At the PBE level, NiGe (nickel germanide) (space group Pm-3m) shows a crystallographic density D_x of 8.290 g/cm^3, a ⟨d_NN⟩ of 2.576 Å, a cell length a of 2.974 Å and a mean Ge-site bond distance (CN = 8) of 2.576 Å.
According to LAK, Ga2Sb2SeSTe4 (space group Imm2) (remark: doubtful) has a mean density of states in a window of roughly ±0.2 eV centred on E_F of 0.308 states/eV per atom.
At the PBEsol level, Ga2InScN4 (space group Pm) shows a reciprocal of the direction-averaged inverse hole effective mass of 0.438 m0.
At the r2SCAN level, Ga5P3As2 (space group R3m) shows an E_form of -0.49 eV per atom.
According to PBE, AlNaTe2 (space group I4/mcm) has a conduction-band effective mass of 0.28 m0.
At the LDA level, a two-dimensional structure of MoSe2 (molybdenum diselenide) shows an ionization potential of 5.57 eV.
At the PBE level, AlInCu2O4 (space group P312) (remark: doubtful) shows a reciprocal of the direction-averaged inverse hole effective mass of 3.000 m0.
According to PBEsol, HgTe (space group F-43m) (+3% shear strain between [110] and [001]) has a ΔE vs. the undeformed cell of 1.903 meV atom⁻¹ and a shear stress of 0.608 GPa.
According to PBEsol0, TiHfPb2O6 (space group Fm-3m) (under biaxial strain of +0.75% in the (001) plane) (remark: doubtful: the step to a band edge, which was taken from another method's bands, may not hold here) has a calculated E_g of 4.58 eV.
At the r2SCAN level, Ti2ZrN3 (space group C2/m) (under biaxial strain of +2.4% in the (010) plane) shows a cell volume per atom of 10.8 Å3/atom.
At the revPBE level, a two-dimensional structure of NbZrHfSe6 (strained +1.5% along both in-plane axes) (remark: doubtful) shows a mean density of states in a window of roughly ±0.2 eV centred on E_F of 0.551 states/eV per atom.
At the r2SCAN level, Al2CuRu (space group Cmme) (under uniaxial strain of +2.4% in the [100] direction) shows a maximum first-shell Cu–neighbour separation r_max of 2.883 Å and a mean ε_trans of -0.508 %.
At the PBEsol level, ScBN2 (space group R3m) shows a cell volume per atom of 9.8 Å3/atom.
At the HSE06@PBE level, Na5H7Se4O18 (space group P-1) (under biaxial strain of -1.2% in the (010) plane) shows a calculated E_g of 5.64 eV.
According to PBE, TiBrCl (space group P4/nmm) has an E_form of -1.03 eV per atom.
At the r2SCAN level, Al4In3P3As4 (space group R3m) (under uniaxial strain of -1.6% in the [0001] direction) shows a calculated minimum vertical band gap of 1.524 eV.
At the r2SCAN level, manganese metagermanate ilmenite (at p = 10 GPa) shows a calculated E_g of 2.14 eV.
At the CHGNet 0.3.0 (machine-learned potential) level, fcc palladium shows a cell volume per atom of 15.4 Å3/atom. Measurements on it find a volume of 14.75 Å³/atom (diffraction).
At the HSE06 level, CeOTe (space group P3m1) shows a magnetization M of 0.05 Bohr magnetons per atom.
According to HSE06+D3(BJ), CuMgF3 (space group P2/m) has a calculated E_g of 3.39 eV.
According to PBE+U, Re4GdSi6 (space group I-42m) has a cell length a of 6.488 Å and a c-axis length of 9.115 Å.
At the PBE level, Cu2O (space group Pn-3m) shows a calculated E_g of 0.60 eV. Measurements on it find a band gap of 2.1 eV (direct).
According to PBE, RuAl (space group R-3m) has a cell volume per atom of 14.3 Å3/atom. Measurements on RuAl (Pm-3m) find a volume of 13.39 Å³/atom (diffraction).
At the PBEsol level, Fe3Mn3HfGe6 (space group P2) (under uniaxial strain of -1% in the [100] direction) shows a calculated E_g of 0.00 eV.
According to PBE, Ni2Nb2Ti2C (space group I-4m2) has a maximum site-projected spin moment of 0.000 μ_B.
According to LDA, In4PAs2Sb (space group Pmm2) (under biaxial strain of -1.2% in the (001) plane) has a ΔE vs. the undeformed cell of 2.020 meV atom⁻¹ and a ⟨σ_∥⟩ (tension positive) of -0.962 GPa.
According to SevenNet-0 (machine-learned potential), RuTiSr2O6 (space group I4/m) (under biaxial strain of +2.4% in the (001) plane) has a ΔE vs. the undeformed cell of 9.806 meV atom⁻¹ and a ⟨σ_∥⟩ (tension positive) of 5.197 GPa.
At the PBE level, WTaSi4 (space group C2/m) (under uniaxial strain of +3% in the [100] direction) shows a maximum first-shell Si–neighbour separation r_max of 2.750 Å and a mean ε_trans of -0.539 %.
According to rev-vdW-DF2, MoWSe2Te2 (space group P-6m2) (+2.4% biaxial strain in (0001), no Poisson relaxation) (remark: doubtful: the gap is so narrow that the bands may be inverted) has a reciprocal of the direction-averaged inverse hole effective mass of 0.607 m0.
At the MACE-MPA-0 (machine-learned potential) level, Mg2Zn3O5 (space group Cm) (+2.4% biaxial strain in the (001) plane, other dimensions held) shows a ΔE vs. the undeformed cell of 11.43 meV atom⁻¹ and a ⟨σ_∥⟩ (tension positive) of 5.816 GPa.
According to r2SCAN, MgSnO2 (space group Imma) (under biaxial strain of +1% in the (001) plane) has a calculated minimum vertical band gap of 2.286 eV.
At the HSE06@PBE level, α-quartz germania (under biaxial strain of +1.2% in the (0001) plane) shows a calculated E_g of 5.00 eV. In experiments on unstrained GeO2 (hexagonal, quartz type, P3121), the band gap is 6.6 eV.